Measurements on Ag (Fm-3m) find a band gap of 0 eV (a metal, no gap). According to PBE+rVV10L, Ag in I4/mmm has a calculated band gap of 0.00 eV.
According to WC, Hf2 O6 Pb1 Sr1 in Pmm2, no. 25 (remark: doubtful) has a mean electron effective mass of 1.07 m_e.
According to PET-OMat-S (machine-learned potential), Ge1 Ni3 Ru1 Si3 in Pm, no. 6 has a shear modulus (Hill average) of 83.40 GPa, a Young's modulus (Hill average) of 215.4 GPa, a Poisson's ratio (Hill average) of 0.291, a longitudinal speed of sound in a polycrystal of 6.368 km/s, a transverse speed of sound in a polycrystal of 3.455 km/s and an elastic Debye temperature of 489.4 K.
At the PET-OMAD-S (machine-learned potential) level, α-GeTe (ε_biax = +2.25% in the (0001) plane, all other strains zero) shows a lowest optical phonon at the zone centre (negative if imaginary) of 63.43 cm⁻¹.
When unstrained FeCO3 (calcite type, R-3c) is measured, the ordered moment is 5 μB (for Fe, neutron diffraction). According to GGA-PBEsol, calcite-type FeCO3 (-3% uniaxial strain parallel to [1-100]) has a density of states within about 0.2 eV of the Fermi level of 0.884 states/eV per atom, a spin polarisation near the Fermi level of -100 %, a largest spin moment on one atom of 3.374 μB, an energy relative to the unstrained cell of 3.368 meV/atom and a uniaxial stress, positive in tension of -3.928 GPa.
At the PBE+D4 level, Al1 Ga1 Mg1 O4 in Imma, no. 74 shows a calculated smallest direct gap of 3.913 eV.
According to PET-OMat-S (machine-learned potential), purple plague (AuAl2) in Fm-3m (+0.75% uniaxial strain along [001]) (remark: without LO-TO splitting) has a highest zone-center phonon frequency of 235 cm-1.
According to r²SCAN, ordered Mg0.5Zn0.5O in P3m1, no. 156 has a volume of 11.8 Å³/atom.
Experiment gives Ta (Im-3m) a shear modulus of 68.65 GPa, a Young's modulus of 185 GPa (bcc, 293 K), a C11 of 266 GPa (single crystal, 298 K, ultrasonic pulse superposition) and a C12 of 161 GPa (bcc, single crystal, 298 K). At the WC level, bcc Ta shows a density of states within about 0.2 eV of the Fermi level of 1.315 states/eV per atom, a mean Fermi velocity of 6.122 10⁵ m/s, a shear modulus (Hill average) of 70.33 GPa, a Young's modulus (Hill average) of 189.7 GPa, an elastic constant C11 of 288.2 GPa and an elastic constant C12 of 169.3 GPa.
At the GGA-PBE level, O1 Sr1 Te1 Zn1 in Cmcm, no. 63 (remark: without LO-TO splitting) shows a highest zone-center phonon frequency of 614 cm-1.
At the GGA-PBEsol level, CoPt2Ni in Cmmm shows a volume of 12.9 Å³/atom.
At the r²SCAN level, ordered Ge0.5Si0.5O2 in Cmmm, no. 65 (under biaxial strain of -0.8% in the (001) plane) shows a volume of 8.5 Å³/atom.